DFT results

With DFT-r2SCAN, we obtain for ScHS (space group I4₁md) a formation energy of -1.55 eV/atom. Calculations on Pd₅Au₇ (space group Immm) with DFT-r2SCAN yield a formation energy of -0.11 eV/atom. With r2SCAN+rVV10, we obtain for ordered HfTe₀.₅Se₀.₅ (space group P-6m2) a formation energy of -1.06 eV/atom. Calculations on Al₂₈Si₆P₂₁ (space group P-4m2) with DFT-r2SCAN yield a formation energy of -0.53 eV/atom. Calculations on Hf₃Be₂Ge₂ (space group Immm) with DFT-r2SCAN yield a formation energy of -0.65 eV/atom. In experiments on ScRu (Pm-3m), the formation enthalpy is -89 kJ/mol, or -0.4612 eV/atom (powder, direct synthesis calorimetry). With DFT-r2SCAN, we obtain for CsCl-type ScRu a formation energy of -0.57 eV/atom. Calculations on LaZnSbO (space group P4/nmm) with DFT-HSE06 yield a formation energy of -1.88 eV/atom. Calculations on Be₃SiAs₂Te₂ (space group P-4m2) with r2SCAN+rVV10 yield a formation energy of -0.36 eV/atom. With r2SCAN+rVV10, we obtain for Bi₆ZrTe₅ (space group P-3m1) a formation energy of -0.34 eV/atom. With r2SCAN+D4, we obtain for HfS₂ (hafnium disulfide) (space group P6₃/mmc) a formation energy of -1.57 eV/atom. With HSE06+D3, we obtain for InGaSeS (space group R3m) a formation energy of -0.64 eV/atom. Calculations on YZr₃S₆ (space group C2/m) with r2SCAN+rVV10 yield a formation energy of -2.00 eV/atom. With DFT-r2SCAN, we obtain for Sc4MgPdAu9 (space group I4) a formation energy of -0.80 eV/atom. With r2SCAN+rVV10, we obtain for Rb10Ag3O4 (space group R-3m) a formation energy of -0.74 eV/atom. Calculations on MgReC₂ (space group P6₃/mmc) with DFT-r2SCAN yield a formation energy of 0.29 eV/atom. Calculations on Ca2(O2)F2 (space group C2/c) with r2SCAN+rVV10 yield a formation energy of -3.25 eV/atom. Experimentally, Zn3(PO4)2 (phase not stated) has a formation enthalpy of -2892 kJ/mol (298 K). Calculations on Zn₃(PO₄)₂ (zinc phosphate) (space group R3) with DFT-r2SCAN yield a formation energy of -2.08 eV/atom. With DFT-r2SCAN, we obtain for RbZnCl3 (space group Cmcm) a formation energy of -1.73 eV/atom. In experiments on MoSe2 (P63/mmc), the formation enthalpy is -234.2 kJ/mol (powder, 298.15 K, fluorine-combustion calorimetry). With r2SCAN+rVV10, we obtain for 2H-molybdenum diselenide (space group P6₃/mmc) a formation energy of -0.75 eV/atom. Calculations on In₄GeS₄ (space group Pa-3) with r2SCANh yield a formation energy of -0.67 eV/atom. Calculations on TmMgAgSb₂ (space group P3m1) with r2SCAN+rVV10 yield a formation energy of -0.66 eV/atom. Calculations on BeGaAsTe (space group Pna2₁) with r2SCAN+rVV10 yield a formation energy of -0.40 eV/atom. With DFT-r2SCAN, we obtain for MgSi (space group P21/m) a formation energy of -0.03 eV/atom. Calculations on BaPbSn2O6 (space group R3) with r2SCAN+rVV10 yield a formation energy of -2.10 eV/atom. In experiments on Zn3P2 (P42/nmc), the formation enthalpy is -159 kJ/mol (298 K, relative to white phosphorus). Calculations on tetragonal zinc phosphide with DFT-r2SCAN yield a formation energy of -0.27 eV/atom. In experiments on AlSb (F-43m), the formation enthalpy is -50.4 kJ/mol. Calculations on wurtzite AlSb (space group P63mc) with DFT-HSE06 yield a formation energy of -0.28 eV/atom. Experimentally, TeO2 (P41212) has a formation enthalpy of -77.69 kcal/mol (298 K). Calculations on TeO2 (space group Ima2) with DFT-HSE06 yield a formation energy of -0.91 eV/atom. With r2SCAN+rVV10, we obtain for HgBS (space group P-3m1) a formation energy of -0.29 eV/atom. With DFT-r2SCAN, we obtain for ZnIn3S4 (space group R-3m) a formation energy of -0.70 eV/atom. Calculations on Hf₂AuC (space group P6₃/mmc) with DFT-r2SCAN yield a formation energy of -0.78 eV/atom. Calculations on BaAu6O4 (space group Fm-3m) with DFT-r2SCAN yield a formation energy of -0.45 eV/atom. With DFT-r2SCAN, we obtain for Ba₂BiIrO₆ (space group C2/m) a formation energy of -1.90 eV/atom.